Simulation summary

rhombohedral Bi2Te3 (R-3m, rhombohedral) (under 1.5 GPa pressure) was studied in rVV10 (remark: without LO-TO splitting), where its highest zone-center phonon equals 137 cm⁻¹. Experiment gives Bi2Te3 (R-3m) at ambient pressure a highest zone-centre phonon of 132.1 cm⁻¹ (Raman).

Within DFT (PBEsol), SrMgBiH (P4/nmm, tetragonal) (remark: without LO-TO splitting) is found to have a highest zone-center phonon of 772 cm⁻¹.

TlAlPAs (Cm, monoclinic) was studied in DFT (PBEsol) (remark: without LO-TO splitting), where its highest zone-center phonon equals 407 cm⁻¹.

double perovskite Sr2AlTaO6 (Fm-3m) (+2.4% uniaxial strain along [001]) was studied in PET-OMat-S (machine-learned potential) (remark: without LO-TO splitting), where its highest zone-center phonon equals 827 cm⁻¹.